Relaxed structures from a DFT study of Cd on Y's site in Y3Al5O12 (Ia-3d)

They can include metastable forms and reference structures, such as a clean host or a free molecule. Learned potentials proposed many of the starting structures, and made any amorphous part.

A periodic cell (Al20CdO48Y11, charge -1), relaxed in r2SCAN:
80
Lattice="6.0052 6.0052 -6.0052 6.0052 6.0052 6.0052 6.0052 -6.0052 -6.0052" pbc="T T T"
O 11.615 0.635 -10.255
Al 10.547 -0.001 -9.011
O 13.235 2.496 -8.629
O 9.388 1.21 -8.415
Al 12.009 3.018 -7.502
O 8.408 3.354 -7.231
O 7.799 -0.371 -6.619
O 6.614 -4.213 -6.389
O 11.402 1.794 -6.38
O 12.613 4.225 -6.36
Al 9.016 -1.505 -6.017
Y 9.016 1.498 -6.01
Al 9.013 4.495 -6.024
Y 15.019 4.508 -6.007
Al 6.016 6.002 -6
O 6.609 1.779 -5.656
O 7.787 5.623 -5.501
O 10.226 -0.373 -5.404
O 13.803 6.375 -5.397
O 8.403 -2.621 -4.798
O 14.413 2.65 -4.786
O 9.62 3.373 -4.8
Y 6.017 -3.029 -4.494
Al 6.004 2.986 -4.515
Y 12.005 3.004 -4.505
O 6.382 -0.595 -4.221
O 12.367 0.614 -4.21
O 11.633 5.41 -4.217
O 8.654 1.204 -3.621
O 15.393 4.793 -3.602
O 9.405 7.249 -3.643
O 4.783 2.394 -3.38
O 7.229 3.509 -3.387
O 13.223 8.397 -3.375
Y 4.507 -0.001 -3.005
Al 7.515 -0.001 -3.006
Y 10.51 -0.001 -3.006
Al 3.006 3.004 -3.001
Al 9 3.009 -3.006
Cd 7.507 6.005 -3.004
Al 10.473 6.005 -3.006
Y 13.514 6.005 -3.006
Al 9 9 -3.005
O 4.781 -2.394 -2.63
O 10.796 2.397 -2.634
O 13.223 3.613 -2.636
O 8.655 -1.204 -2.391
O 2.63 1.214 -2.412
O 9.407 4.759 -2.369
O 6.381 0.594 -1.791
O 5.609 5.367 -1.76
O 11.633 6.6 -1.794
Y 6.019 3.025 -1.515
Al 12.007 3.01 -1.502
Y 12.005 9.005 -1.508
O 8.403 2.619 -1.212
O 3.6 3.358 -1.218
O 9.621 8.637 -1.211
O 4.228 -0.375 -0.612
O 10.226 0.371 -0.606
O 7.787 6.386 -0.512
O 11.417 4.217 -0.359
Al 6.005 0.005 0
Y 2.992 1.488 0.021
Al 9.015 1.502 0.006
Y 8.998 4.515 -0.028
Al 6.016 6.006 -0.011
Al 12.01 5.999 -0.006
Al 9.013 7.514 0.012
O 5.411 1.787 0.354
O 6.614 4.211 0.379
O 11.401 10.215 0.367
O 10.234 6.379 0.606
O 9.604 2.645 1.212
Al 6.002 2.993 1.496
O 8.634 4.79 2.406
O 4.791 3.606 2.628
Al 9.011 2.999 2.995
Al 7.5 6.005 3
O 6.361 5.389 4.204

A periodic cell (Al20CdO48Y11, charge +1), relaxed in r2SCAN:
80
Lattice="6.0052 6.0052 -6.0052 6.0052 6.0052 6.0052 6.0052 -6.0052 -6.0052" pbc="T T T"
O 11.646 0.639 -10.232
Al 10.525 0.008 -9.015
O 13.238 2.479 -8.629
O 9.389 1.216 -8.408
Al 12.004 3.02 -7.499
O 8.409 3.365 -7.235
O 7.791 -0.365 -6.619
O 6.603 -4.207 -6.389
O 11.404 1.794 -6.379
O 12.611 4.235 -6.37
Al 9.011 -1.495 -6.02
Al 12.019 0.021 -5.999
Y 9.008 1.505 -6.02
Al 9.014 4.502 -6.026
Y 15.013 4.517 -6.004
O 6.605 1.786 -5.656
O 7.778 5.632 -5.492
O 10.237 -0.367 -5.427
O 13.796 6.387 -5.406
O 8.409 -2.624 -4.8
O 14.414 2.657 -4.788
O 9.611 3.381 -4.796
Y 6.027 -2.981 -4.503
Al 5.996 2.998 -4.525
Y 12.013 3.022 -4.509
O 6.38 -0.6 -4.227
O 12.372 0.625 -4.206
O 11.63 5.408 -4.22
O 8.649 1.207 -3.627
O 15.396 4.804 -3.614
O 9.373 7.233 -3.636
O 4.787 2.399 -3.384
O 7.231 3.531 -3.395
O 13.226 8.41 -3.378
Al 3.01 -3.003 -3.006
Al 8.99 -2.981 -2.996
Y 4.51 0.006 -3.007
Al 7.504 0.009 -3.01
Y 10.507 0.01 -3.003
Al 8.991 3 -3.023
Al 15.019 3.019 -3.012
Cd 7.506 6.029 -2.994
Al 10.496 6.012 -3.01
Y 13.515 6.012 -3.008
O 4.789 -2.386 -2.635
O 10.781 2.43 -2.638
O 13.227 3.618 -2.638
O 8.647 -1.19 -2.392
O 2.631 1.228 -2.406
O 9.366 4.799 -2.382
O 6.379 0.616 -1.791
O 5.648 5.383 -1.796
O 11.628 6.615 -1.798
Y 6.027 2.992 -1.515
Al 12.007 3.022 -1.509
Y 12.012 9.004 -1.51
O 8.409 2.642 -1.219
O 3.619 3.385 -1.231
O 9.612 8.645 -1.222
O 4.219 -0.359 -0.615
O 10.235 0.384 -0.596
O 7.779 6.395 -0.518
O 11.392 4.231 -0.38
Al 6.002 0.007 -0.004
Y 2.981 1.501 -0.021
Al 9.011 1.513 0.001
Y 8.988 4.518 0.013
Al 12.008 6.014 -0.009
Al 9.017 7.527 0.01
O 5.388 1.788 0.369
O 6.601 4.223 0.368
O 11.402 10.231 0.361
O 10.226 6.381 0.604
O 9.623 2.636 1.22
Al 6.002 3.001 1.495
O 8.636 4.795 2.395
O 4.776 3.596 2.624
Al 7.511 6.014 2.998
O 6.369 5.397 4.198
Al 6.014 6.002 5.995

A periodic cell (Al20CdO48Y11, charge +3), relaxed in r2SCAN with forces of up to 0.12 eV/Å left:
80
Lattice="6.0052 6.0052 -6.0052 6.0052 6.0052 6.0052 6.0052 -6.0052 -6.0052" pbc="T T T"
O 11.651 0.613 -10.241
Al 10.535 -0.007 -9.019
O 13.226 2.518 -8.622
O 9.402 1.205 -8.413
Al 11.975 3.019 -7.494
O 8.434 3.329 -7.215
O 7.794 -0.37 -6.62
O 11.43 1.751 -6.399
O 12.559 4.229 -6.354
O 6.674 -4.311 -6.333
Y 14.94 4.522 -6.053
Al 9.006 -1.492 -6.004
Y 9.01 1.457 -6.027
Al 9.116 4.36 -5.98
Al 11.979 6.001 -5.978
O 6.573 1.792 -5.683
O 10.241 -0.379 -5.405
O 13.76 6.403 -5.416
O 7.689 5.026 -5.028
O 8.405 -2.63 -4.8
O 14.464 2.662 -4.788
O 9.777 3.278 -4.783
Al 5.899 3.032 -4.651
Y 6.009 -2.988 -4.491
Y 12.087 2.959 -4.49
O 6.384 -0.592 -4.22
O 12.384 0.6 -4.185
O 11.629 5.406 -4.212
O 7.334 3.979 -3.994
O 9.318 7.199 -3.653
O 8.601 1.29 -3.595
O 15.399 4.795 -3.604
O 13.221 8.401 -3.371
O 4.903 2.471 -3.349
Al 8.982 -2.952 -3.006
Y 4.507 -0.025 -3.025
Al 7.49 0.036 -3
Y 10.508 0.011 -2.99
Al 3.037 3.029 -3.012
Al 9.18 2.995 -3.014
Al 10.478 5.99 -3.014
Y 13.512 6.003 -2.999
Al 15.013 8.994 -3.012
Cd 7.502 6.232 -2.784
O 4.768 -2.383 -2.636
O 10.861 2.363 -2.59
O 13.268 3.588 -2.61
O 8.641 -1.172 -2.409
O 2.68 1.236 -2.412
O 9.372 4.763 -2.397
O 6.331 0.596 -1.769
O 5.695 5.356 -1.808
O 11.605 6.596 -1.794
Y 6.011 2.958 -1.45
Al 12.079 2.964 -1.466
Y 12.01 8.995 -1.538
O 8.342 2.678 -1.308
O 9.585 8.616 -1.257
O 3.644 3.378 -1.203
O 10.161 0.419 -0.635
O 4.111 -0.346 -0.535
O 7.79 6.393 -0.498
O 11.436 4.184 -0.364
Al 11.839 -0.002 -0.009
Al 8.941 1.541 -0.039
Y 3.005 1.553 -0.04
Y 9.013 4.522 -0.003
Al 6.022 6.007 0.04
Al 12.015 5.989 -0.007
Al 9.042 7.521 0.014
O 11.247 10.238 0.273
O 5.37 1.805 0.371
O 6.613 4.216 0.372
O 10.238 6.373 0.621
O 9.584 2.644 1.183
Al 6.007 3.009 1.505
O 8.621 4.785 2.409
O 4.772 3.597 2.624
Al 7.523 6.017 3.036
O 6.411 5.423 4.285

A periodic cell (Al20CdO48Y11, atomic moments summing to 0.9 μB), relaxed in r2SCAN:
80
Lattice="6.0052 6.0052 -6.0052 6.0052 6.0052 6.0052 6.0052 -6.0052 -6.0052" pbc="T T T"
O 11.643 0.627 -10.231
Al 10.527 0 -9.011
Al 9.015 2.998 -9.008
O 13.234 2.482 -8.633
O 9.388 1.209 -8.408
Al 12.007 3.015 -7.502
O 8.408 3.358 -7.23
O 7.795 -0.374 -6.616
O 6.602 -4.211 -6.383
O 11.406 1.79 -6.38
O 12.613 4.225 -6.364
Al 9.016 -1.505 -6.018
Y 9.012 1.498 -6.011
Al 9.013 4.497 -6.021
Y 15.017 4.506 -6.005
Al 6.025 5.992 -6.017
Al 12.008 6.003 -6.006
O 6.608 1.779 -5.652
O 7.787 5.629 -5.489
O 10.237 -0.375 -5.423
O 13.8 6.378 -5.401
O 8.414 -2.632 -4.8
O 14.414 2.646 -4.786
O 9.614 3.374 -4.796
Y 6.03 -2.993 -4.495
Al 6.002 2.989 -4.514
Y 12.01 3.007 -4.508
O 6.383 -0.605 -4.222
O 12.367 0.617 -4.204
O 11.635 5.403 -4.216
O 8.653 1.199 -3.623
O 15.394 4.795 -3.608
O 9.38 7.225 -3.631
O 4.787 2.391 -3.378
O 7.229 3.522 -3.383
O 13.226 8.4 -3.376
Al 8.987 -2.991 -2.99
Y 4.51 -0.001 -3.005
Al 7.512 -0.001 -3.006
Y 10.51 0 -3.005
Al 3.009 3.005 -3.009
Al 8.987 2.99 -3.021
Cd 7.507 6.006 -3.004
Al 10.499 6.004 -3.006
Y 13.516 6.004 -3.006
O 4.786 -2.393 -2.633
O 10.783 2.421 -2.633
O 13.226 3.609 -2.635
O 8.654 -1.2 -2.389
O 2.629 1.215 -2.404
O 9.381 4.783 -2.381
O 6.383 0.603 -1.789
O 5.637 5.376 -1.785
O 11.634 6.606 -1.795
Y 6.03 2.99 -1.515
Al 12.006 3.013 -1.503
Y 12.01 9.001 -1.504
O 8.414 2.63 -1.212
O 3.617 3.373 -1.229
O 9.614 8.635 -1.215
O 4.224 -0.372 -0.613
O 10.237 0.373 -0.588
O 7.786 6.38 -0.522
O 11.398 4.226 -0.375
Y 2.98 1.491 -0.017
Al 9.016 1.503 0.007
Y 8.984 4.513 0.01
Al 6.024 6.017 0.006
Al 12.008 6.005 -0.005
Al 9.013 7.512 0.01
O 5.392 1.777 0.369
O 6.602 4.21 0.372
O 11.406 10.219 0.368
O 10.229 6.375 0.607
O 9.623 2.631 1.222
Al 6.001 2.99 1.496
O 8.634 4.788 2.398
O 4.777 3.582 2.627
Al 7.503 6.005 3
O 6.361 5.387 4.198

A periodic cell (Al20CdO48Y11, charge +2, atomic moments summing to 0.9 μB), relaxed in r2SCAN with forces of up to 0.16 eV/Å left:
80
Lattice="6.0052 6.0052 -6.0052 6.0052 6.0052 6.0052 6.0052 -6.0052 -6.0052" pbc="T T T"
O 11.65 0.605 -10.241
Al 9.037 -2.972 -9.016
Al 10.526 -0.009 -9.026
O 13.228 2.508 -8.629
O 9.4 1.209 -8.418
Al 11.984 3.012 -7.496
O 8.432 3.328 -7.215
O 7.798 -0.369 -6.619
O 11.432 1.754 -6.395
O 12.562 4.224 -6.355
O 6.678 -4.308 -6.334
Y 14.946 4.524 -6.052
Al 9.009 -1.488 -5.999
Y 9.02 1.458 -6.03
Al 9.111 4.358 -5.98
Al 11.983 5.999 -5.977
O 6.583 1.794 -5.683
O 10.239 -0.372 -5.404
O 13.762 6.403 -5.422
O 7.687 5.027 -5.03
O 8.406 -2.628 -4.8
O 14.463 2.656 -4.787
O 9.77 3.275 -4.783
Al 5.904 3.029 -4.655
Y 6.008 -2.999 -4.491
Y 12.079 2.961 -4.489
O 6.384 -0.591 -4.221
O 12.38 0.6 -4.177
O 11.634 5.402 -4.216
O 7.33 3.974 -3.985
O 9.338 7.205 -3.657
O 8.598 1.291 -3.587
O 15.389 4.793 -3.61
O 4.902 2.473 -3.354
O 13.221 8.395 -3.371
Al 8.985 -2.954 -2.999
Y 4.504 -0.025 -3.03
Al 7.487 0.036 -2.996
Y 10.51 0.008 -2.996
Al 9.178 3 -3.014
Al 10.491 5.989 -3.013
Y 13.512 6.003 -3.007
Cd 7.506 6.229 -2.782
O 4.775 -2.386 -2.635
O 10.856 2.367 -2.586
O 13.263 3.588 -2.609
O 8.639 -1.169 -2.409
O 2.683 1.238 -2.411
O 9.371 4.772 -2.399
O 6.325 0.596 -1.767
O 5.675 5.354 -1.806
O 11.62 6.594 -1.799
Al 12.077 2.967 -1.464
Y 11.997 8.981 -1.546
Y 6.003 2.966 -1.446
O 8.337 2.677 -1.308
O 3.641 3.379 -1.2
O 9.587 8.622 -1.249
O 10.162 0.421 -0.639
O 4.108 -0.347 -0.533
O 7.79 6.388 -0.5
O 11.438 4.186 -0.36
Al 11.839 -0.005 -0.006
Al 8.943 1.542 -0.038
Y 3.006 1.559 -0.039
Y 9.004 4.522 0.004
Al 6.026 6.008 0.045
Al 12.015 5.997 -0.012
Al 9.037 7.518 0.007
O 11.252 10.234 0.27
O 5.369 1.805 0.375
O 6.607 4.209 0.371
O 10.239 6.373 0.616
O 9.583 2.646 1.181
Al 6.007 3.01 1.513
O 8.631 4.791 2.411
O 4.774 3.604 2.626
Al 9.004 2.994 2.991
Al 7.526 6.015 3.034
O 6.415 5.424 4.288

A periodic cell (Al40CdO96Y23, charge -1), relaxed in r2SCAN:
160
Lattice="0 0 -12.0104 0 12.0104 0 12.0104 0 0" pbc="T T T"
Al 6.003 0 -12.007
Y 2.985 1.487 -11.977
Y 9.012 4.503 -12.005
Al 0.001 6 -12.009
Y 3 7.504 -12.006
Al 9.004 7.507 -12.008
Y 9.016 10.51 -12.004
Al 0.008 12.007 -12.001
O 0.599 7.785 -11.657
O 5.411 1.789 -11.646
O 6.61 4.217 -11.642
O 11.394 10.213 -11.643
O 1.78 11.629 -11.497
O 7.795 0.367 -11.406
O 4.222 5.634 -11.416
O 10.219 6.376 -11.406
O 9.602 2.638 -10.797
O 2.397 3.384 -10.799
O 8.398 8.639 -10.795
O 3.619 9.375 -10.806
Y 0.017 2.969 -10.495
Al 6.002 3.002 -10.507
Y 5.997 9.014 -10.508
Al 12.007 8.995 -10.514
O 11.615 0.632 -10.251
O 0.371 5.409 -10.222
O 6.377 6.609 -10.226
O 5.631 11.408 -10.22
O 3.398 1.244 -9.641
O 8.635 4.791 -9.613
O 2.651 7.207 -9.624
O 9.382 10.798 -9.611
O 7.218 2.398 -9.375
O 4.794 3.618 -9.376
O 10.784 8.399 -9.38
O 1.223 9.521 -9.389
Cd 1.501 0 -9.008
Al 4.469 0 -9.008
Y 7.506 -0.001 -9.008
Al 10.544 0 -9.008
Al 2.995 2.993 -9.005
Al 9.01 2.999 -9.008
Al 1.509 6.005 -9.008
Y 4.506 6.005 -9.008
Al 7.505 6.005 -9.008
Y 10.512 6.005 -9.007
Al 2.995 9.017 -9.011
Al 9.01 9.011 -9.008
O 1.223 2.489 -8.626
O 10.784 3.612 -8.635
O 4.794 8.392 -8.639
O 7.218 9.612 -8.641
O 9.382 1.212 -8.406
O 2.651 4.804 -8.391
O 8.635 7.219 -8.402
O 3.398 10.767 -8.375
O 5.631 0.602 -7.796
O 6.377 5.402 -7.79
O 0.371 6.601 -7.793
O 11.614 11.377 -7.764
Y 5.997 2.995 -7.508
Al 12.007 3.015 -7.502
Y 0.017 9.041 -7.521
Al 6.002 9.008 -7.508
O 3.619 2.635 -7.21
O 8.398 3.371 -7.22
O 2.397 8.626 -7.216
O 9.602 9.372 -7.219
O 10.22 5.635 -6.609
O 4.222 6.377 -6.599
O 7.795 11.643 -6.61
O 1.78 0.381 -6.519
O 11.394 1.797 -6.373
O 0.599 4.225 -6.359
O 6.61 7.793 -6.374
O 5.411 10.221 -6.37
Al 0.008 0.003 -6.015
Al 6.003 0 -6.009
Al 3.006 1.506 -5.993
Y 9.016 1.5 -6.012
Y 3 4.506 -6.01
Al 9.005 4.503 -6.007
Al 0.001 6.01 -6.007
Al 6.007 6.006 -6.005
Al 3.005 7.51 -5.998
Y 9.012 7.507 -6.01
Y 2.986 10.524 -6.039
Al 9.011 10.511 -6.006
O 6.615 1.787 -5.636
O 5.405 4.218 -5.634
O 11.402 7.791 -5.643
O 0.606 10.219 -5.623
O 4.229 0.372 -5.396
O 7.793 5.636 -5.399
O 1.79 6.377 -5.394
O 10.219 11.642 -5.389
O 2.404 2.649 -4.783
O 9.608 3.374 -4.79
O 3.611 8.646 -4.789
O 8.403 9.376 -4.79
Y 0.003 2.998 -4.502
Al 6.009 3 -4.505
Y 6.001 9.013 -4.505
Al 12.008 9 -4.508
O 0.351 0.617 -4.204
O 11.639 5.405 -4.216
O 5.639 6.61 -4.216
O 6.378 11.405 -4.217
O 8.636 1.218 -3.606
O 3.375 4.791 -3.603
O 9.375 7.218 -3.607
O 2.632 10.796 -3.598
O 4.794 2.398 -3.373
O 7.221 3.608 -3.372
O 1.213 8.396 -3.374
O 10.791 9.602 -3.374
Al 1.494 0 -3.003
Y 4.501 0 -3.002
Al 7.508 0 -3.003
Y 10.507 0 -3.002
Al 3.002 3.001 -2.997
Al 9.007 3.003 -3.002
Y 1.502 6.004 -3.003
Al 4.506 6.005 -3.003
Y 7.507 6.005 -3.003
Al 10.508 6.004 -3.002
Al 3.002 9.009 -3.008
Al 9.007 9.007 -3.003
O 10.791 2.409 -2.631
O 1.213 3.614 -2.631
O 7.221 8.401 -2.634
O 4.794 9.612 -2.632
O 2.632 1.214 -2.406
O 9.374 4.791 -2.398
O 3.375 7.219 -2.403
O 8.636 10.792 -2.399
O 6.378 0.606 -1.789
O 5.639 5.4 -1.789
O 11.639 6.605 -1.789
O 0.351 11.394 -1.801
Y 6.001 2.997 -1.5
Al 12.008 3.01 -1.498
Y 0.003 9.012 -1.503
Al 6.009 9.009 -1.501
O 8.403 2.634 -1.214
O 3.611 3.365 -1.216
O 9.608 8.636 -1.216
O 2.404 9.361 -1.223
O 10.219 0.368 -0.615
O 1.79 5.633 -0.612
O 7.793 6.374 -0.606
O 4.229 11.638 -0.609
O 0.606 1.792 -0.382
O 11.402 4.219 -0.362
O 5.405 7.792 -0.372
O 6.615 10.223 -0.369
Al 9.011 1.5 0.001
Al 3.005 4.5 -0.007
Al 6.007 6.004 0
Al 3.007 10.504 -0.013

A periodic cell (Al40CdO96Y23, charge +1), relaxed in r2SCAN:
160
Lattice="0 0 -12.0104 0 12.0104 0 12.0104 0 0" pbc="T T T"
Al 9.004 1.499 -12.003
Y 9.01 4.503 -12.007
Y 9.005 10.501 -12.006
O 0.602 7.784 -11.653
O 5.391 1.781 -11.633
O 6.608 4.212 -11.638
O 11.403 10.22 -11.644
O 1.774 11.627 -11.48
O 7.787 0.366 -11.404
O 4.224 5.631 -11.401
O 10.222 6.374 -11.404
O 9.62 2.626 -10.789
O 2.404 3.37 -10.795
O 8.405 8.636 -10.794
O 3.609 9.376 -10.798
Y 0.026 3.014 -10.499
Al 6.007 2.995 -10.507
Y 6.009 9.009 -10.515
Al 12.005 8.996 -10.521
O 11.644 0.626 -10.222
O 0.373 5.402 -10.222
O 6.376 6.614 -10.22
O 5.625 11.402 -10.219
O 3.367 1.215 -9.633
O 8.639 4.787 -9.614
O 2.645 7.21 -9.622
O 9.386 10.798 -9.614
O 7.224 2.396 -9.375
O 4.782 3.585 -9.375
O 10.795 8.401 -9.377
O 1.229 9.537 -9.393
Cd 1.5 0.009 -9.003
Al 10.52 -0.001 -9.007
Al 2.985 3.015 -8.993
Al 9.014 3.001 -9.004
Al 1.505 6.006 -9.009
Y 4.512 6.007 -9.006
Al 7.511 6.005 -9.008
Y 10.511 6.004 -9.008
Al 2.99 8.998 -9.023
Al 9.014 9.009 -9.011
Al 4.492 12.008 -9.007
Y 7.506 12.009 -9.007
O 1.227 2.471 -8.625
O 10.794 3.612 -8.637
O 4.783 8.421 -8.641
O 7.224 9.612 -8.639
O 9.387 1.211 -8.401
O 2.645 4.804 -8.395
O 8.639 7.223 -8.4
O 3.365 10.795 -8.381
O 5.625 0.605 -7.796
O 6.375 5.397 -7.796
O 0.374 6.61 -7.795
O 11.646 11.383 -7.793
Y 6.006 2.998 -7.5
Al 12.006 3.015 -7.496
Y 0.028 8.995 -7.515
Al 6.007 9.012 -7.509
O 3.607 2.635 -7.219
O 8.405 3.374 -7.22
O 2.407 8.639 -7.223
O 9.623 9.387 -7.225
O 10.223 5.638 -6.612
O 4.224 6.379 -6.611
O 7.788 11.642 -6.61
O 1.771 0.383 -6.534
O 11.402 1.79 -6.373
O 0.602 4.227 -6.364
O 6.608 7.796 -6.377
O 5.39 10.227 -6.384
Al 0.009 0.016 -5.994
Al 5.998 0.002 -6.007
Al 3.006 1.512 -5.993
Y 9.002 1.507 -6.007
Y 3.001 4.51 -5.996
Al 9.01 4.506 -6.004
Al 0 6.008 -6.003
Al 6.006 6.006 -6.004
Al 3.01 7.509 -6.003
Y 9.009 7.507 -6.006
Y 2.975 10.517 -5.994
Al 9.005 10.511 -6.01
O 6.606 1.786 -5.635
O 5.401 4.219 -5.634
O 11.403 7.793 -5.642
O 0.594 10.226 -5.636
O 4.216 0.368 -5.397
O 7.792 5.638 -5.401
O 1.79 6.38 -5.4
O 10.228 11.644 -5.418
O 2.398 2.644 -4.781
O 9.613 3.374 -4.787
O 3.609 8.644 -4.79
O 8.403 9.38 -4.794
Al 6.002 3.003 -4.501
Y 12.009 3.013 -4.499
Y 6.003 9.008 -4.504
Al 12.001 9.005 -4.506
O 0.356 0.614 -4.207
O 11.64 5.403 -4.217
O 5.634 6.612 -4.217
O 6.372 11.403 -4.22
O 8.635 1.212 -3.612
O 3.37 4.79 -3.605
O 9.376 7.219 -3.611
O 2.626 10.797 -3.607
O 4.788 2.396 -3.371
O 7.218 3.606 -3.369
O 1.21 8.402 -3.378
O 10.786 9.614 -3.376
Al 1.495 0 -3.002
Y 4.5 0 -3.001
Al 7.5 0 -3.003
Y 10.5 -0.001 -3.002
Al 3.001 3.004 -3.001
Al 9.004 3.002 -3
Y 1.499 6.005 -3.004
Al 4.502 6.004 -3.002
Y 7.505 6.004 -3.002
Al 10.507 6.005 -3.002
Al 3.001 9.005 -3.006
Al 9.005 9.007 -3.004
O 10.786 2.393 -2.628
O 1.21 3.607 -2.629
O 7.218 8.403 -2.636
O 4.788 9.614 -2.635
O 2.627 1.213 -2.398
O 9.376 4.788 -2.395
O 3.37 7.219 -2.401
O 8.636 10.798 -2.394
O 6.371 0.607 -1.785
O 5.633 5.396 -1.786
O 11.64 6.607 -1.789
O 0.356 11.398 -1.799
Y 6.001 3 -1.501
Al 12.002 3.004 -1.499
Y -0.001 8.999 -1.507
Al 6.001 9.006 -1.504
O 8.403 2.629 -1.21
O 3.608 3.367 -1.216
O 9.61 8.636 -1.218
O 2.398 9.367 -1.225
O 10.229 0.367 -0.583
O 1.79 5.631 -0.605
O 7.791 6.37 -0.604
O 4.218 11.64 -0.609
O 0.597 1.786 -0.369
O 11.402 4.218 -0.365
O 5.398 7.789 -0.371
O 6.606 10.222 -0.371
Y 2.976 1.491 -0.011
Al 3.008 4.501 -0.002
Al -0.001 6.003 -0.003
Al 6.006 6.003 0
Y 3.001 7.503 -0.01
Al 9.008 7.503 -0.001
Al 3.005 10.499 -0.012
Al 0.014 11.995 -0.008
Al 5.997 12.006 0.001

A periodic cell (Al40CdO96Y23, atomic moments summing to 0.9 μB), relaxed in r2SCAN:
160
Lattice="0 0 -12.0104 0 12.0104 0 12.0104 0 0" pbc="T T T"
Al 9.004 1.499 -12.004
Y 9.01 4.502 -12.008
Y 9.009 10.508 -12.009
O 0.601 7.786 -11.655
O 5.394 1.781 -11.632
O 6.609 4.214 -11.638
O 11.401 10.218 -11.642
O 1.778 11.631 -11.479
O 7.789 0.365 -11.403
O 4.223 5.63 -11.406
O 10.221 6.373 -11.403
O 9.617 2.625 -10.789
O 2.402 3.371 -10.797
O 8.402 8.64 -10.797
O 3.611 9.375 -10.8
Y 0.024 3.007 -10.495
Al 6.008 2.996 -10.507
Y 6.003 9.009 -10.51
Al 12.009 8.997 -10.516
O 11.639 0.622 -10.225
O 0.374 5.403 -10.222
O 6.375 6.613 -10.222
O 5.629 11.405 -10.22
O 3.373 1.217 -9.631
O 8.639 4.79 -9.614
O 2.651 7.206 -9.621
O 9.382 10.798 -9.613
O 7.223 2.394 -9.373
O 4.783 3.586 -9.376
O 10.79 8.399 -9.38
O 1.224 9.54 -9.387
Cd 1.502 0.001 -9.008
Al 4.493 0 -9.008
Y 7.506 -0.001 -9.008
Al 10.518 0 -9.008
Al 2.98 3.014 -8.991
Al 9.011 3.004 -9.004
Al 1.507 6.005 -9.008
Y 4.511 6.006 -9.007
Al 7.508 6.005 -9.008
Y 10.51 6.005 -9.007
Al 2.981 8.997 -9.024
Al 9.011 9.007 -9.011
O 1.224 2.471 -8.629
O 10.79 3.613 -8.634
O 4.783 8.424 -8.639
O 7.223 9.615 -8.643
O 9.382 1.212 -8.404
O 2.651 4.805 -8.395
O 8.638 7.221 -8.401
O 3.373 10.793 -8.385
O 5.629 0.604 -7.796
O 6.375 5.398 -7.794
O 0.374 6.609 -7.793
O 11.638 11.388 -7.79
Y 6.003 3.001 -7.505
Al 12.009 3.013 -7.5
Y 0.025 9.003 -7.52
Al 6.007 9.014 -7.509
O 3.611 2.635 -7.215
O 8.402 3.37 -7.218
O 2.403 8.639 -7.219
O 9.618 9.387 -7.227
O 10.222 5.638 -6.611
O 4.223 6.381 -6.609
O 7.789 11.645 -6.613
O 1.778 0.378 -6.538
O 11.4 1.792 -6.373
O 0.601 4.224 -6.361
O 6.609 7.797 -6.378
O 5.394 10.229 -6.384
Al 0.021 0.017 -5.994
Al 6 0.004 -6.004
Al 3.002 1.509 -5.995
Y 9.008 1.503 -6.007
Y 3.002 4.51 -6.002
Al 9.007 4.506 -6.005
Al 0 6.007 -6.003
Al 6.006 6.007 -6.005
Al 3.01 7.512 -6.001
Y 9.01 7.509 -6.007
Y 2.977 10.522 -6.001
Al 9.005 10.512 -6.011
O 6.609 1.79 -5.637
O 5.403 4.218 -5.636
O 11.402 7.789 -5.642
O 0.598 10.222 -5.637
O 4.221 0.373 -5.395
O 7.792 5.639 -5.402
O 1.79 6.381 -5.4
O 10.23 11.642 -5.421
O 2.4 2.647 -4.783
O 9.608 3.372 -4.79
O 3.609 8.645 -4.786
O 8.403 9.381 -4.794
Y -0.001 3.006 -4.498
Al 6.003 3.003 -4.501
Y 6.001 9.01 -4.507
Al 12.002 9.004 -4.509
O 0.351 0.614 -4.202
O 11.64 5.402 -4.215
O 5.637 6.611 -4.217
O 6.373 11.404 -4.219
O 8.636 1.214 -3.61
O 3.371 4.792 -3.606
O 9.374 7.22 -3.609
O 2.627 10.796 -3.606
O 4.79 2.396 -3.37
O 7.218 3.606 -3.368
O 1.211 8.402 -3.379
O 10.788 9.612 -3.377
Al 1.494 0 -3.002
Y 4.502 0 -3.002
Al 7.503 0 -3.003
Y 10.5 0 -3.003
Al 3.001 3.005 -3.001
Al 9.005 3.003 -3.001
Y 1.5 6.005 -3.003
Al 4.504 6.005 -3.003
Y 7.506 6.005 -3.003
Al 10.506 6.005 -3.003
Al 3.001 9.005 -3.004
Al 9.005 9.008 -3.004
O 10.788 2.399 -2.627
O 1.211 3.607 -2.627
O 7.218 8.405 -2.637
O 4.79 9.615 -2.635
O 2.627 1.214 -2.399
O 9.374 4.79 -2.397
O 3.37 7.218 -2.4
O 8.636 10.797 -2.394
O 6.373 0.607 -1.787
O 5.636 5.399 -1.788
O 11.64 6.608 -1.79
O 0.35 11.397 -1.803
Y 6.001 3.001 -1.498
Al 12.002 3.007 -1.496
Y -0.001 9.004 -1.507
Al 6.003 9.008 -1.504
O 8.403 2.63 -1.211
O 3.609 3.366 -1.219
O 9.608 8.638 -1.216
O 2.4 9.363 -1.222
O 10.229 0.369 -0.582
O 1.79 5.629 -0.605
O 7.792 6.371 -0.604
O 4.221 11.637 -0.61
O 0.598 1.789 -0.368
O 11.402 4.221 -0.363
O 5.402 7.792 -0.37
O 6.609 10.22 -0.368
Y 2.977 1.489 -0.004
Al 3.01 4.498 -0.004
Al 0 6.004 -0.002
Al 6.006 6.003 0
Y 3.002 7.5 -0.003
Al 9.007 7.504 0
Al 3.003 10.502 -0.011
Al 0.021 11.994 -0.01
Al 6 12.007 -0.001
